Calculations on the Sc5In2Al (1 0 0) surface (I4/mmm) (11.1 Å thick) with r2SCAN+D3(BJ)-ATM yield a work function of 3.59 eV. Calculations on the ErPt (1 0 0) surface (Pnma) (3.5 Å thick) with PET-OMat-S (machine-learned potential) yield a surface energy of 1.18 J/m2. Calculations on L12 FePd3 (Pm-3m) with r²SCAN yield a density of states within about 0.4 eV of the Fermi level of 0.748 states/eV per atom, a spin polarisation near the Fermi level of -45.63 % and a largest spin moment on one atom of 3.481 μB. Experimentally, it has an ordered moment of 2.73 μB (ordered AuCu3 type, for Fe). With LDA, we obtain for the KHBr2 (1 0 0) surface (I4/mcm) (14.5 Å thick) an electron affinity of 2.75 eV.